Computed values

DFT (r2SCAN) run on Sr4Ag3Au in Pmm2 finished: PDOS(EF) of strontium 4d orbitals per eV per atom of Sr = 0.72, PDOS(EF) of silver 4d orbitals per eV per atom of Ag = 0.029, PDOS(EF) of gold 5d orbitals per eV per atom of Au = 0.042
DFT (r2SCAN) run on ZnSc6S5 in C2/m finished: principal EFG component Vzz at the Zn site = 0.42 ×10²¹ V/m², quadrupole asymmetry parameter for zinc = 0.34, magnitude of CQ(Zn) = 1.25 MHz, maximum zinc nuclear quadrupole resonance (NQR) frequency = 0.368 MHz
r2SCAN+U+rVV10 run on TlScVCl6 in P-31c finished: hole effective mass mh* in the (001) plane = 40 mₑ
DFT (r2SCAN) run on Ca2InRhO6 in P2_1/c finished: magnitude of CQ(In) = 113 MHz, maximum indium nuclear quadrupole resonance (NQR) frequency = 17.9 MHz, principal EFG component Vzz at the Rh site = 14.9 ×10²¹ V/m², quadrupole asymmetry parameter for rhodium = 0.33
r2SCAN+rVV10 run on Tl3PuSb2Se6 in C2/m finished: Sb–Se nearest-neighbor distance = 2.88 angstrom, Pu–Se nearest-neighbor distance = 2.92 angstrom, Tl–Se nearest-neighbor distance = 3.24 angstrom
DFT (r2SCAN) run on Ni7Ge in Fm-3m finished: C11 = 292 GPa, C12 = 168 GPa, C44 = 127 GPa
r2SCAN + spin-orbit coupling run on NaAg3O2 in Ibam finished: VB spin splitting = 0.00 meV, α (VB spin splitting) = 0.00 eV Å, spin splitting ΔCB = 0.00 meV, conduction-band spin-splitting coefficient α = 0.00 eV Å
DFT (r2SCAN) run on NbO2 in P-1 finished: density of states at the Fermi energy = 0.23 per eV per atom
DFT (r2SCAN) run on La2Pd4Al3 in Cmce finished: intensity reflection coefficient at 450 nm = 47 %, intensity reflection coefficient at 550 nm = 51 %, intensity reflection coefficient at 633 nm = 54 %, intensity reflection coefficient at 650 nm = 55 %
DFT (r2SCAN) run on LaScAu4Al2 in R-3m finished: avg. Bader vol. (La) = 21.8 Å3, avg. Bader vol. (Sc) = 10.1 Å3, avg. Bader vol. (Au) = 27.1 Å3, avg. Bader vol. (Al) = 10.1 Å3
r2SCAN+rVV10 run on Ni2Te3Se in C2/m finished: interband imaginary permittivity ε″ at 3 eV = 8.0, interband imaginary permittivity ε″ at 5 eV = 4.4
DFT (r2SCAN) run on Ra2CeOsO6 in Fm-3m finished: avg. Bader vol. (Ra) = 25.4 Å3, avg. Bader vol. (Ce) = 15.4 Å3, avg. Bader vol. (Os) = 11.4 Å3, avg. Bader vol. (O) = 13.0 Å3
r2SCAN + spin-orbit coupling run on CsYCr2O8 in P-3m1 finished: r2SCAN Eg w/ SOC = 2.91 eV
DFT (r2SCAN) run on Sc4PdCu2Zn in R-3m finished: unscreened Drude plasma frequency ħω_p = 4.55 eV, minimum unscreened plasma energy over polarizations = 4.18 eV, position of the lowest plasmon resonance = 13.25 eV, plasmonic quality factor −ε1/ε2 at 633 nm = 0.28, solar absorptance of an opaque sample = 41 %, T_lum (film thickness 10 nm) = 47 %
r2SCAN+rVV10 run on C5H5AgO4 in P2_1 finished: H–C nearest-neighbor distance = 1.09 angstrom, C–O nearest-neighbor distance = 1.21 angstrom, Ag–O nearest-neighbor distance = 2.19 angstrom
DFT (r2SCAN) run on Sr3Ca3Au4 in Amm2 finished: CIE L* = 86, a* (CIELAB colour) = 0.00, CIELAB b* (+ yellow, − blue) = 6, CIELAB chroma = 6
r2SCAN + spin-orbit coupling run on AgCu3O2 in R-3m finished: VB spin splitting = 0.00 meV, α (VB spin splitting) = 0.00 eV Å, spin splitting ΔCB = 0.00 meV, conduction-band spin-splitting coefficient α = 0.00 eV Å
r2SCAN+rVV10 shifted to the HSE06 gap run on Tl2ThI2Br4 in C2/m finished: long-wavelength limit of the optical refractive index n∞ = 2.07, high-frequency dielectric constant = 4.29, optical constant n at 589 nm = 2.15, zero-frequency electronic birefringence Δn(0) = 0.035, birefringence at a wavelength of 589 nm = 0.041, Abbe value = 19
DFT (r2SCAN) run on CaRu2Sb3 in Cmcm finished: Ru 4d PDOS per atom integrated over occupied states = 7.6, band center ε_4d − EF of occupied Ru states = -2.64 eV, Sb 5s PDOS per atom integrated over occupied states = 1.7, band center ε_5s − EF of occupied Sb states = -9.85 eV, Sb 5p PDOS per atom integrated over occupied states = 3.5, band center ε_5p − EF of occupied Sb states = -3.73 eV
r2SCAN+U run on Sr3Cu3(PO4)4 in C2/c finished: formation energy from the elements = -2.53 eV per atom
r2SCAN+U run on AcGeMoO6 in P312 finished: Ge 4p PDOS per atom integrated over occupied states = 0.9, Ge 4p-band center vs. VBM (occupied states) = -5.73 eV, Mo 4d PDOS per atom integrated over occupied states = 3.4, Mo 4d-band center vs. VBM (occupied states) = -4.64 eV, O 2p PDOS per atom integrated over occupied states = 4.8, O 2p-band center vs. VBM (occupied states) = -3.63 eV
r2SCAN+rVV10 run on C5H9NO2 in P212121 finished: average Bader charge of C = 0.46 e, average Bader charge of H = 0.15 e, average Bader charge of O = -1.28 e, average Bader charge of N = -1.12 e
r2SCAN+rVV10 run on urea (CH4ON2) in P-421m finished: pressure coefficient of the band gap dE_g/dP = 72.2 meV/GPa, theoretical bandgap volume deformation potential αV = -1.34 eV, theoretical rate of change of the minimum vertical gap with the natural logarithm of volume = -1.34 eV, bulk modulus = 18.6 GPa; vs observed: bulk modulus 11.1 GPa (293 K, adiabatic)
r2SCAN+rVV10 run on C26H28N4O10 in P-1 finished: V/N = 8.9 A^3/atom